CaB2S4 (I4/m, #87) by GGA-PBEsol => heat of formation -0.91 eV atom⁻¹
CaCu4In (F-43m, #216), +3% biaxial strain in the (110) plane, other dimensions held by GGA-PBEsol => calculated band gap 0.00 eV
NbC (F-43m) by GGA-PBEsol => longitudinal sound velocity vl (polycrystalline) 7.003 km s⁻¹, polycrystalline transverse sound velocity 3.274 km s⁻¹, elastic Debye temperature θD 457.2 K [experiment: NbC (Fm-3m): Debye temperature = 790 K (calorimetric, T³ term of the low-temperature heat capacity)]
NiAgB2F8 (P-3m1, #164) by optB88-vdW => density of states N(E) averaged over approximately EF ± 0.4 eV 0.289 states/eV per atom, spin polarization around the Fermi energy -80.68 %, largest local spin magnetic moment μ_spin 1.127 μB
GeSeS (P2/m, #10) by r²SCANh (remark: doubtful: the k-points may have missed a band edge, or a crossing of bands) => calculated band gap 0.37 eV
Y2SnTe4 (Cm), at 1 GPa by HSE06 => calculated band gap 1.00 eV
IrCoNi2Al4 (Amm2, #38) by PET-OMat-S (machine-learned potential) (remark: without LO-TO splitting) => highest optical phonon frequency at Γ 408 1/cm
NbW3Se7Te (P3m1, #156), +3% uniaxial strain along [1-100] by r²SCAN => density of states N(E) averaged over approximately EF ± 0.4 eV 0.236 states/eV per atom
Fr4ZnP2 (R-3m, #166), on the lattice of Fr4CdP2 by PET-MAD-S 1.6 (machine-learned potential) => bulk modulus K 16 GPa
TaRuCo2 (P4/mmm, #123), +2.4% uniaxial strain along [100], other dimensions held by LDA => density of states N(E) averaged over approximately EF ± 0.2 eV 1.034 states/eV per atom, average vF 3.223 10⁵ m/s, E_strained − E_unstrained 8.905 meV atom⁻¹, uniaxial stress (tension positive) 9.612 GPa
ordered Hf0.5Zr0.5Ni2 (P-3m1, #164) by r²SCAN => heat of formation -0.41 eV atom⁻¹
Ba2CdAs2 (Ibam, #72) by PET-OMAD-S (machine-learned potential) => G_VRH 15.02 GPa, Young's modulus E in the Hill approximation 39.88 GPa, Poisson's ratio (Voigt–Reuss–Hill average) 0.327, longitudinal sound velocity vl (polycrystalline) 3.229 km s⁻¹, polycrystalline transverse sound velocity 1.636 km s⁻¹, elastic Debye temperature θD 172.4 K
Al2GeSe (I-42d), -2.4% biaxial strain in the (001) plane by r²SCAN => hole conductivity effective mass (directional harmonic mean) 0.453 m_0, E_strained − E_unstrained 9.257 meV atom⁻¹, average in-plane normal stress (+ tensile, − compressive) -2.643 GPa
O3-NaCoO2 (R-3m, #166), -1% uniaxial strain along [1-100] by GGA-PBEsol => E_strained − E_unstrained 0.865 meV atom⁻¹, uniaxial stress (tension positive) -2.817 GPa
Pb4GeS5 (I4, #79), -1.6% biaxial strain in the (001) plane by r²SCAN => atomic volume 25.0 A^3/atom
RhCoInAl (F-43m, #216) by GGA-PBEsol => heat of formation -0.41 eV atom⁻¹